First-principles data

[DFT-r2SCAN] orthorhombic Hf₂VNbSi₄ in Pmmm: density of states within about 0.2 eV of the Fermi level = 0.483 states/eV per atom
[DFT-PBE] AlW7 in P2/m: density of states within about 0.2 eV of the Fermi level = 0.491 states/eV per atom
[WC] B2 ScRu: density of states within about 0.2 eV of the Fermi level = 0.890 states/eV per atom, mean Fermi velocity = 5.350 10⁵ m/s
[optB86b-vdW] MnAu2 in I4/mmm, +2.4% biaxial strain in the (001) plane, other dimensions held: density of states within about 0.2 eV of the Fermi level = 0.358 states/eV per atom, mean Fermi velocity = 7.479 10⁵ m/s, spin polarisation near the Fermi level = -11.13 %, largest spin moment on one atom = 3.860 μB, energy relative to the unstrained cell = 15.34 meV/atom, mean in-plane stress, positive in tension = 5.948 GPa [experiment: unstrained MnAu2 (I4/mmm): ordered moment 3.6 μB (powder, for Mn, 0 K, neutron diffraction)]
[DFT-PBE] tetragonal CoNi₂GeAl₂ in P4mm, -1.2% strain applied along the [110] axis: density of states within about 0.2 eV of the Fermi level = 0.466 states/eV per atom, spin polarisation near the Fermi level = -1.98 %, largest spin moment on one atom = 0.613 μB, energy relative to the unstrained cell = 0.878 meV/atom, uniaxial stress, positive in tension = -1.987 GPa
[DFT-PBE] orthorhombic Fe₄Co₃Ni in Pmm2, biaxial ε_∥ = +1%, (010) plane: density of states within about 0.2 eV of the Fermi level = 0.988 states/eV per atom, spin polarisation near the Fermi level = -66.36 %, largest spin moment on one atom = 2.584 μB
[DFT (LDA)] trigonal ScBN₂ in P3̄m1, at the lattice parameters of AlBN₂ (remark: doubtful): density of states within about 0.2 eV of the Fermi level = 0.504 states/eV per atom
[DFT-PBE] orthorhombic Pt₃Si₃BC in Amm2 (remark: doubtful): density of states within about 0.2 eV of the Fermi level = 0.453 states/eV per atom
[DFT (LDA)] B2 YRh in Pm-3m, at 8 GPa (remark: doubtful): density of states within about 0.2 eV of the Fermi level = 0.502 states/eV per atom, mean Fermi velocity = 4.948 10⁵ m/s
[DFT-PBE] Ni3CuAl4 in R-3m, +1% biaxial strain in the (0001) plane: density of states within about 0.2 eV of the Fermi level = 0.342 states/eV per atom
[DFT (LDA)] hexagonal WMoCo₆ in P6̄m2, biaxial ε_∥ = +1%, (0001) plane: density of states within about 0.2 eV of the Fermi level = 0.974 states/eV per atom, spin polarisation near the Fermi level = -1.56 %, largest spin moment on one atom = 0.161 μB
[PW91] LaTiAl4 in P6/mmm, +4.5% uniaxial strain along [11-20], other dimensions held: density of states within about 0.2 eV of the Fermi level = 0.695 states/eV per atom